First-principles data

| Crystal | Space group | Case | Method | Remark | Result | experiment |
|---|---|---|---|---|---|---|
| rhombohedral Ir₃OsSb₃Te₂S₃ | R3, no. 146 | - | r2SCAN+rVV10 | - | net spin moment 0.00 μB per atom | - |
| orthorhombic ordered Mg₀.₅Zn₀.₅O | Pna2₁, no. 33 | - | G0W0@r2SCAN, before the exciton | - | theoretical G₀W₀ quasiparticle gap (excitonic effects neglected) 4.74 eV | - |
| trigonal GdO | P3m1, no. 156 | - | r2SCAN+rVV10 | the magnetic order is undecided | largest local moment 7.60 Bohr magnetons; saturation magnetization 0.92 T; absolute DOS spin polarization at EF 15 %; energy advantage of parallel spin alignment over the best alternative arrangement -3 meV per magnetic atom | - |
| orthorhombic Sc₄GeTe₃ | Cmmm, no. 65 | (201) facet | r2SCAN | on (201), N next to Sc, H to Ge and Sc | ΔE‡_diss(NH₃*, r²SCAN) 1.23 eV; r2SCAN activation energy for NH₃ dissociation from the gas phase 0.17 eV; r2SCAN energy of NH₃ fragments coadsorbed on neighboring sites -0.39 eV; transition-state (TS) energy for NH₃ splitting at the r2SCAN level 0.17 eV | - |
| KCuGe | P213 | - | r2SCAN | - | mass density 4.00 g/cc; energy relative to competing phases 190 meV atom⁻¹; cohesive energy 2.88 eV/atom; DOS at the Fermi level 0.16 per eV per atom | - |
| Ac2Pd6Si | Fm-3m | - | r2SCAN | - | K0 115 GPa | - |
| orthorhombic CaVO₃ | - | - | HSE06 | - | volume 10.7 Å³ per atom | - |
| orthorhombic Ti₂CuAuSi₂ | Pmc2₁, no. 26 | - | r2SCAN | - | mass density 7.79 g/cc; energy relative to competing phases 22 meV atom⁻¹; cohesive energy 4.86 eV/atom; DOS at the Fermi level 0.65 per eV per atom | - |
| monoclinic Li₃Zn₄NbS₈ | P2, no. 3 | interstitial Cu atom (Cuᵢ) | r2SCAN | may include the filling of a band | interstitial copper binding energy -0.18 eV | - |
| Li3SrSiO3N | P-1 | - | HSE06 | - | theoretical lowest direct bandgap 4.83 eV | - |
| filled skutterudite BaIr₄As₁₂ | - | - | r2SCAN+rVV10 | - | heat of formation -0.55 eV/atom | - |
| trigonal Co₂AgTe | P3̄m1, no. 164 | - | r2SCAN | - | volume 19.5 Å³ per atom | - |
| monoclinic La₄CrHfRu₂O₁₂ | P2₁/c, no. 14 | (101) facet | r2SCAN | may be polar | E_surf 1.41 J m-2 | - |
| monoclinic Ba₁₆W₇ReO₃₉N | Cm, no. 8 | - | HSE06 | - | theoretical VBM–CBM gap 2.89 eV | - |
| roquesite (CuInS₂) | - | - | r2SCAN+rVV10 | - | volume 20.9 Å³ per atom | volume = 21.22 Å³/atom (diffraction) |
| orthorhombic BaNiP | Cmce, no. 64 | - | r2SCAN | - | K0 70 GPa | - |
| Sm12ScPd11AgSn11 | Amm2 | - | r2SCAN | - | K0 94 GPa | - |
| tetragonal Hf₃H₂Te₂ | I4₁/acd, no. 142 | - | r2SCAN | - | net spin moment 0.00 μB per atom | - |
| monoclinic (CO₂)₂(SO₃) | C2, no. 5 | - | r2SCAN+rVV10 | - | heat of formation -1.25 eV/atom | - |
| La4CuGaP2F2 | P63/mmc | - | r2SCAN | - | mass density 5.72 g/cc; energy relative to competing phases 16 meV atom⁻¹; cohesive energy 5.18 eV/atom; DOS at the Fermi level 0.62 per eV per atom | - |
| monoclinic IrSiTe | P2₁/c, no. 14 | (100) facet | r2SCAN+rVV10 | - | E_surf 1.04 J m-2 | - |
| monoclinic HfAs₂O₇ | C2/c, no. 15 | - | r2SCAN | - | mass density 3.84 g/cc; energy relative to competing phases 13 meV atom⁻¹; cohesive energy 5.26 eV/atom | - |
| rhombohedral NiPtTe₂ | R3m, no. 160 | - | r2SCAN+rVV10 | - | volume 21.4 Å³ per atom | - |
| cubic MnCr₂O₄ | Fd3̄m, no. 227 | - | r2SCAN | - | theoretical VBM–CBM gap 2.20 eV | band gap = 2.5 eV (single crystal, 10 K, optical conductivity onset from reflectivity) |
| orthorhombic BiFeS₃ | Pcca, no. 54 | - | r2SCAN+rVV10 | - | heat of formation -0.38 eV/atom | - |
| triclinic TiV₉O₂₅ | P1̄, no. 2 | - | HSE06 | the magnetic order is undecided | net spin moment 0.03 μB per atom | - |
| orthorhombic La₆Rh₅ | Pnnm, no. 58 | (101) facet | r2SCAN | - | E_surf 0.98 J m-2 | - |
| monoclinic La₂SnO | C2/c, no. 15 | (010) facet | r2SCAN | - | WF 3.48 eV | - |
| TlIn3As2P2 | Cmm2 | - | HSE06 | - | theoretical lowest direct bandgap 0.29 eV; theoretical band gap in the presence of spin-orbit coupling 0.21 eV | - |
| monoclinic Bi₃O₄Cl | P2/c, no. 13 | - | r2SCAN+rVV10 | - | shear modulus 22 GPa; E-modulus 57 GPa | - |
| NiBe | Pm-3m | (310) surface, no spin | r2SCAN | - | WF 4.38 eV | - |
| monoclinic Rb₂MgZn₂Si₂H₁₀ | C2/m, no. 12 | - | r2SCAN | - | heat of formation -0.15 eV/atom | - |